{"formula": "TiWN", "sg": "P31m", "xc": "r²SCAN", "density of states within about 0.2 eV of the Fermi level [states/eV per atom]": 0.396}
{"formula": "HfTiSe4", "sg": "P-4m2", "xc": "PBE", "remark": "doubtful", "density of states within about 0.2 eV of the Fermi level [states/eV per atom]": 0.113}
{"formula": "BaPd2As2", "sg": "C2/m", "xc": "PBE", "density of states within about 0.2 eV of the Fermi level [states/eV per atom]": 0.476}
{"formula": "Hf3TiCN3", "sg": "P4mm", "case": "under biaxial strain of -2% in the (110) plane", "xc": "PBE", "density of states within about 0.2 eV of the Fermi level [states/eV per atom]": 0.311, "energy relative to the unstrained cell [meV/atom]": 18.93, "mean in-plane stress, positive in tension [GPa]": -13.75}
{"formula": "ScAg3C", "sg": "Pm-3m", "xc": "PBEsol", "density of states within about 0.2 eV of the Fermi level [states/eV per atom]": 0.828, "shear modulus (Hill average) [GPa]": 41.83, "Young's modulus (Hill average) [GPa]": 113.5, "elastic constant C11 [GPa]": 217.4, "elastic constant C12 [GPa]": 90.15, "elastic constant C44 [GPa]": 31.38}
{"formula": "CsKFe4As4", "sg": "Cmmm", "xc": "PBE", "density of states within about 0.2 eV of the Fermi level [states/eV per atom]": 0.814, "spin polarisation near the Fermi level [%]": -66.22, "largest spin moment on one atom [μB]": 0.922}
{"formula": "HfW", "sg": "P4/mmm", "case": "on the lattice of TiW", "xc": "PBE", "density of states within about 0.2 eV of the Fermi level [states/eV per atom]": 0.886, "mean Fermi velocity [10⁵ m/s]": 5.497}
{"formula": "TiW", "sg": "Cmmm", "case": "-3% biaxial strain parallel to (001), zero out-of-plane strain", "xc": "PBE", "density of states within about 0.2 eV of the Fermi level [states/eV per atom]": 1.373, "mean Fermi velocity [10⁵ m/s]": 4.158, "energy relative to the unstrained cell [meV/atom]": 44.37, "mean in-plane stress, positive in tension [GPa]": -15.84}
{"formula": "B1 InN", "xc": "PBE", "density of states within about 0.2 eV of the Fermi level [states/eV per atom]": 0.014, "shear modulus (Hill average) [GPa]": 95.88, "Young's modulus (Hill average) [GPa]": 240.1, "elastic constant C11 [GPa]": 253.6, "elastic constant C12 [GPa]": 115.0, "elastic constant C44 [GPa]": 119.2}
{"formula": "PtSTe", "sg": "P3m1", "xc": "r2SCAN+rVV10", "density of states within about 0.2 eV of the Fermi level [states/eV per atom]": 0.219}
{"formula": "YCoGa5", "sg": "P4/mmm", "case": "at 6 GPa", "xc": "r²SCAN", "density of states within about 0.2 eV of the Fermi level [states/eV per atom]": 0.234}
{"formula": "stannite-type Cu2MnSnS4", "case": "under biaxial strain of +1.5% in the (100) plane", "measured": "unstrained Cu2MnSnS4 (I-42m): ordered moment = 4.28 μB (single crystal, for Mn, 2 K, single-crystal neutron diffraction)", "xc": "PBE", "density of states within about 0.2 eV of the Fermi level [states/eV per atom]": 0.112, "spin polarisation near the Fermi level [%]": 18.66, "largest spin moment on one atom [μB]": 4.128, "energy relative to the unstrained cell [meV/atom]": 1.681, "mean in-plane stress, positive in tension [GPa]": 0.935}
{"formula": "VPtNi", "sg": "Imm2", "case": "+1% uniaxial strain along [100]", "xc": "LDA", "density of states within about 0.2 eV of the Fermi level [states/eV per atom]": 0.812, "mean Fermi velocity [10⁵ m/s]": 3.486}
{"formula": "TiHf2NbSi4", "sg": "Pmmm", "case": "under biaxial strain of +0.8% in the (100) plane", "xc": "PBEsol", "density of states within about 0.2 eV of the Fermi level [states/eV per atom]": 0.529, "energy relative to the unstrained cell [meV/atom]": 1.273, "mean in-plane stress, positive in tension [GPa]": 1.670}
{"formula": "WPt", "sg": "P4/mmm", "case": "uniaxial strain ∥ [110]: -3%", "xc": "optB88-vdW", "density of states within about 0.2 eV of the Fermi level [states/eV per atom]": 0.714, "mean Fermi velocity [10⁵ m/s]": 4.631, "energy relative to the unstrained cell [meV/atom]": 8.851, "uniaxial stress, positive in tension [GPa]": -5.700}
{"formula": "YCu", "sg": "Pm-3m", "case": "on the lattice of YRh", "xc": "PBEsol", "remark": "doubtful", "density of states within about 0.2 eV of the Fermi level [states/eV per atom]": 0.554, "mean Fermi velocity [10⁵ m/s]": 6.108}
{"formula": "HoFe2Sn2", "sg": "I4/mmm", "xc": "PBEsol", "density of states within about 0.2 eV of the Fermi level [states/eV per atom]": 1.687, "spin polarisation near the Fermi level [%]": -58.37, "largest spin moment on one atom [μB]": 3.551}
{"formula": "Sn5GeC4", "sg": "Imm2", "xc": "PBE+D3", "remark": "doubtful", "density of states within about 0.2 eV of the Fermi level [states/eV per atom]": 0.083}
{"formula": "Ag4In", "sg": "Ccce", "xc": "PBE", "density of states within about 0.2 eV of the Fermi level [states/eV per atom]": 0.278}
{"formula": "InLiS", "sg": "P4/mmm", "xc": "PBE", "density of states within about 0.2 eV of the Fermi level [states/eV per atom]": 0.340, "mean Fermi velocity [10⁵ m/s]": 6.270, "shear modulus (Hill average) [GPa]": 17.61, "Young's modulus (Hill average) [GPa]": 44.18, "elastic constant C11 [GPa]": 62.59, "elastic constant C12 [GPa]": 12.60}
{"formula": "Co2ZrSi2", "sg": "I4/mmm", "case": "uniaxial strain ∥ [110]: -2.25%", "xc": "r²SCAN", "density of states within about 0.2 eV of the Fermi level [states/eV per atom]": 0.416, "energy relative to the unstrained cell [meV/atom]": 7.712, "uniaxial stress, positive in tension [GPa]": -8.352}
{"formula": "NiMoP2", "sg": "P63/mmc", "case": "uniaxial strain ∥ [0001]: +2.4%", "xc": "LDA", "density of states within about 0.2 eV of the Fermi level [states/eV per atom]": 0.287, "energy relative to the unstrained cell [meV/atom]": 6.151, "uniaxial stress, positive in tension [GPa]": 6.205}
{"formula": "Ag3Cu3Sn2", "sg": "Pm", "case": "under biaxial strain of -1% in the (100) plane", "xc": "PBE", "density of states within about 0.2 eV of the Fermi level [states/eV per atom]": 0.289, "energy relative to the unstrained cell [meV/atom]": 0.995, "mean in-plane stress, positive in tension [GPa]": -1.002}
{"formula": "Cu2Al3", "sg": "P-3m1", "xc": "r²SCAN", "density of states within about 0.2 eV of the Fermi level [states/eV per atom]": 0.214}
{"formula": "β′-ZnAg", "sg": "Pm-3m", "xc": "r²SCAN", "density of states within about 0.2 eV of the Fermi level [states/eV per atom]": 0.234, "mean Fermi velocity [10⁵ m/s]": 14.68}
{"formula": "BaMnPd2", "sg": "P4/mmm", "xc": "PBE", "density of states within about 0.2 eV of the Fermi level [states/eV per atom]": 0.481, "mean Fermi velocity [10⁵ m/s]": 4.629, "spin polarisation near the Fermi level [%]": 12.07, "largest spin moment on one atom [μB]": 3.887}
{"formula": "TiTa", "sg": "Pmm2", "xc": "BLYP", "density of states within about 0.2 eV of the Fermi level [states/eV per atom]": 1.406}
{"formula": "L12 Cu3Ag", "xc": "r²SCAN", "density of states within about 0.2 eV of the Fermi level [states/eV per atom]": 0.270}
{"formula": "TaWCN", "sg": "R3m", "xc": "PBE", "density of states within about 0.2 eV of the Fermi level [states/eV per atom]": 0.314, "mean Fermi velocity [10⁵ m/s]": 6.768}
{"formula": "BAlPSb", "sg": "Pmm2", "xc": "PBE", "density of states within about 0.2 eV of the Fermi level [states/eV per atom]": 0.302, "mean Fermi velocity [10⁵ m/s]": 5.791}
{"formula": "PdNiGe2", "sg": "P21/m", "case": "under biaxial strain of +2% in the (001) plane", "xc": "PBEsol", "density of states within about 0.2 eV of the Fermi level [states/eV per atom]": 0.302, "energy relative to the unstrained cell [meV/atom]": 6.323, "mean in-plane stress, positive in tension [GPa]": 3.490}
{"formula": "SnCdS2", "sg": "P4/mmm", "case": "uniaxial strain ∥ [100]: +3%", "xc": "PBEsol+SOC", "density of states within about 0.2 eV of the Fermi level [states/eV per atom]": 0.189, "mean Fermi velocity [10⁵ m/s]": 6.482}